Mg2Cd2S3Te (R3m) was studied in LMBJ, where its calculated smallest direct gap equals 1.765 eV.
PbSiN2 (I-42d) was studied in RPA@r2SCAN, where its energy of formation equals -0.4 eV per atom.
Within MACE-MPA-0 (machine-learned potential), Ca2CrAs3 (P-1) is found to have a bulk modulus of 34 GPa.
MgSn4Se5 (I4/m) was studied in PBEsol (remark: without LO-TO splitting), where its top optical phonon equals 202 cm⁻¹.
Within PBEsol, Cu2MnSbS4 (Fmm2) (uud state) (remark: doubtful) is found to have an energy relative to the parallel start of 45.83 meV per Mn atom.
Within r2SCAN, NiPd3Au3Al (Ama2) is found to have a density of 13.63 g/cm³, a mean distance to the nearest neighbour of 2.632 Å, a lattice constant a of 5.761 Å, a lattice constant b of 5.776 Å and a lattice constant c of 14.58 Å.
IrCu4 (Immm) was studied in BLYP (remark: doubtful: it includes the strain energy of another functional's geometry), where its energy of formation equals 0.1 eV per atom.
LaBiCu2O4 (P-3m1) was studied in HSE06, where its energy of formation equals -1.7 eV per atom.
Within r2SCAN0, SrVSbO6 (P-1) (67% unlike-species pairs, P-1 ordering) (remark: doubtful: it includes the strain energy of another functional's geometry) is found to have an energy relative to the Cm order of -2.473 meV/atom.
Within SCAN+rVV10, C22F14 (C2/m) (remark: doubtful: it includes the strain energy of another functional's geometry) is found to have an energy of formation of -0.6 eV per atom.
Pt2Al (Pmma) (under biaxial strain of -3% in the (100) plane, other dimensions fixed) was studied in r2SCAN, where its mean distance to the nearest neighbour equals 2.556 Å, its shortest distance from Al to its first shell of neighbours equals 2.464 Å and its longest distance from Al to its first shell of neighbours equals 2.949 Å.
Within r2SCAN+rVV10, SnW3Se5Te3 (P3m1) (on the lattice of VW3Se5Te3) is found to have a density of states within about 0.4 eV of the Fermi level of 0.438 states/eV per atom.
Within HSE06, Rb2Al2Se3S (P1) (under 2 GPa) is found to have a longest distance from Al to its first shell of neighbours of 2.383 Å and a change in volume of -10.77 %.
W3MoMn8 (P3m1) was studied in MACE-MPA-0 (machine-learned potential), where its energy of formation equals -0.1 eV per atom.
Within r2SCAN, V2Ir3Zn (P4/mmm) is found to have a volume of 14 Å³ per atom.
Within LDA, kagome FeGe is found to have a net moment of 0.6 μB per atom. In experiments on FeGe (cubic B20, P213), the saturation moment per atom is 0.5 μB.